Compound  Space group  measured  Method  Cell volume per atom [Å^3/atom]
Cs3AuGe4  Pmmn  volume = 35.69 Å³/atom (diffraction)  r²SCAN+rVV10  35.5
NiCoCr4S8  F-43m  -  r2SCAN  17.2
PrAgAl  Pnma  -  r2SCAN  23.2
rock salt strontium polonide  -  volume = 39.23 Å³/atom (diffraction)  r²SCAN+rVV10  39.5
Cu5Cr2O10  P-1  -  r²SCAN+U+rVV10  11.6
magnesium telluride  F-43m  MgTe (P63mc): volume = 33.00 Å³/atom (diffraction)  HSE06  33.8
LaNi  Cmcm  -  r²SCAN+rVV10  22.3
Sc2Ni3Ir  R-3m  -  r2SCAN  14.2
BaCaGe  Pnma  -  r2SCAN  33.3
ErMgPd  P-62m  -  r2SCAN  21.0
Al3TiN4  Pm-3m  -  r2SCAN  8.7
ordered InSe0.75S0.25  P63/mmc  -  r²SCAN+rVV10  28.8